Simulation summary

Experimentally, BiSBr (Pnma) has a band gap of 1.95 eV (experimental value quoted from Springer Materials). HSE06 gives BiSBr (space group Pnma) a calculated energy gap of 2.37 eV.
HSE06 predicts that ThLi₂F₆ (space group Fm3̄m) has a calculated energy gap of 7.61 eV.
G0W0 with spin-orbit coupling predicts that Y₄Nb₃O₁₆As (space group C2) has a calculated energy gap of 6.13 eV.
HSE06 predicts that CaPb₄P₃O₁₃H (space group P6₃) has a calculated energy gap of 5.21 eV.
HSE06 gives SrBa₅C₁₂O₁₂N₁₂ (space group R3̄) a calculated energy gap of 6.03 eV.
HSE06 gives Ti₂ZrK₆O₉ (space group Cm) a calculated energy gap of 5.32 eV.
HSE06 gives Na₃H₃TeSe₂ (space group P3m1) a calculated energy gap of 2.94 eV.
HSE06 gives Cu₂TlI₃ (space group Cmcm) a calculated energy gap of 2.88 eV.
HSE06 predicts that KInBr2 (space group R-3m) has a calculated energy gap of 3.46 eV.
r2SCAN+rVV10 gives Ba2MgBr6 (space group P-62m) a calculated energy gap of 3.29 eV.
HSE06 gives PbReO4Cl (space group Cm) a calculated energy gap of 3.78 eV.
HSE06 predicts that Na3ScCl6 (space group P21/c) has a calculated energy gap of 5.62 eV.